Calculated properties

[SevenNet-0 (machine-learned potential)] Cs2SiF6 (cesium silicofluoride) (Fm-3m, cubic): cell volume per atom = 20.7 Å³/atom; vs lab value: volume = 19.52 Å³/atom (diffraction)